compound, symmetry, case, theory, remark, highest Γ-point phonon frequency [cm⁻¹], lab value
cubic Mg₃PbS₄, "Pm3̄m, cubic", -, PET-OMat-S (machine-learned potential), without LO-TO splitting, 250, -
CuAu-type In₀.₅Ga₀.₅P, -, -, GGA-PBE, without LO-TO splitting, 326, "In0.5Ga0.5P (alloy, F-43m): highest zone-centre phonon = 372 cm⁻¹ (infrared transmission)"
tetragonal GeTeZr, "P4/nmm, tetragonal", uniaxially strained by +1.2% along [001], DFT-LDA, without LO-TO splitting, 239, -
NiO₂, -, "nanosheet, under an in-plane biaxial strain of +1.5%", GGA-PBEsol, without LO-TO splitting, 646, -
FeAu2Ni, P4/mmm, -, EAM (force field), not the ground state; without LO-TO splitting, 204, -
hexagonal Gd₂O₃, -, -, GGA-PBEsol, without LO-TO splitting, 473, "Gd2O3 (Ia-3): highest zone-centre phonon = 569 cm⁻¹ (powder, Raman)"
CaCdCl₄, -, nanosheet, GGA-PBE, without LO-TO splitting, 268, -
TiW, Cmmm, -0.8% biaxial strain in the (010) plane, MACE-MPA-0 (machine-learned potential), without LO-TO splitting, 226, -
tetragonal ordered ZnS₀.₅Se₀.₅, "P4̄m2, tetragonal", -, GGA-PBEsol, without LO-TO splitting, 286, -
GeSiN2O, P21, -1.5% biaxial strain in the (010) plane, GGA-PBEsol, without LO-TO splitting, 992, -
tetragonal LiPS₄Zn, "I4̄, tetragonal", at 0.5 GPa, r²SCAN, without LO-TO splitting, 551, -
zincblende AlAs, "F4̄3m, cubic", (001)-plane biaxial strain: -2%, GGA-PBE, without LO-TO splitting, 357, "unstrained AlAs (zinc blende, F-43m): highest zone-centre phonon = 363 cm⁻¹ (Raman)"
tetragonal FeLaSi, "P4/nmm, tetragonal", uniaxially strained by +0.5% along [110], GGA-PBEsol, without LO-TO splitting, 387, -
L12 Fe₃Pt, -, -, MACE-MPA-0 (machine-learned potential), without LO-TO splitting, 211, -
trigonal AlGaInN₃, "P3m1, trigonal", "(112̄0) in-plane biaxial strain of +1.5%, no out-of-plane cell relaxation", GGA-PBE, without LO-TO splitting, 598, -
zincblende Si₀.₅Ge₀.₅, -, -, GFN1-xTB (tight binding), without LO-TO splitting, 332, "Si0.5Ge0.5 (diamond-type random alloy, Fd-3m): highest zone-centre phonon = 490 cm⁻¹ (film, 300 K, Raman scattering)"
trigonal ordered Ge₀.₇₅Si₀.₂₅, "P3m1, trigonal", -, MACE-MPA-0 (machine-learned potential), without LO-TO splitting, 330, -
NaInSe2, R-3m, -1.2% uniaxial strain along [1-100], GGA-PBEsol, without LO-TO splitting, 203, -
orthorhombic Al₃AsPSb, "Imm2, orthorhombic", -, PET-MAD-S 1.6 (machine-learned potential), without LO-TO splitting, 401, -
tetragonal ordered W₀.₅Mo₀.₅Se₃, "P4/mmm, tetragonal", -, PET-OMAD-S (machine-learned potential), without LO-TO splitting, 264, -
hexagonal As₇Co₉Mg₅, "P6̄, hexagonal", -, PET-OMat-S (machine-learned potential), without LO-TO splitting, 315, -
rhombohedral AlGa₄InP₆, "R3, rhombohedral", (0001)-plane biaxial strain: -2%, r2SCAN+D3(BJ), without LO-TO splitting, 470, -
rhombohedral CHfMoN, "R3m, rhombohedral", -, MACE-MPA-0 (machine-learned potential), without LO-TO splitting, 494, -
trigonal Si₅Sn, "P3m1, trigonal", "(0001) in-plane biaxial strain of +1%, no out-of-plane cell relaxation", GGA-PBE, without LO-TO splitting, 472, -
2H-Se₂W, -, -, rev-vdW-DF2, without LO-TO splitting, 300, highest zone-centre phonon = 310 cm⁻¹ (resonant Raman scattering)
trigonal AlAs₂Ga₂Sb, "P3m1, trigonal", uniaxially strained by -2% along [112̄0], GGA-PBE, without LO-TO splitting, 356, -
tetragonal O₆PbSc₂Zr, "P4/mmm, tetragonal", -, SevenNet-0 (machine-learned potential), without LO-TO splitting, 836, -
hexagonal CuLiSi, "P6̄2m, hexagonal", -, SevenNet-0 (machine-learned potential), without LO-TO splitting, 413, -
orthorhombic OsSb₂, "Pnnm, orthorhombic", -, GGA-PBE, without LO-TO splitting, 225, -
fluorite TiO2, Fm-3m, -, GGA-PBE, without LO-TO splitting, 565, "TiO2 (rutile, P42/mnm): highest zone-centre phonon = 826 cm⁻¹ (Raman-active B2g mode)"
hexagonal C₆Yb, "P6₃/mmc, hexagonal", "(0001) in-plane biaxial strain of -2.25%, no out-of-plane cell relaxation", GGA-PBEsol, without LO-TO splitting, 1634, "unstrained C6Yb (stage-1 graphite intercalation compound, P63/mmc): highest zone-centre phonon = 1515 cm⁻¹ (300 K, micro-Raman)"
Bi₂Se₃, -, nanosheet, DFT-LDA, without LO-TO splitting, 187, -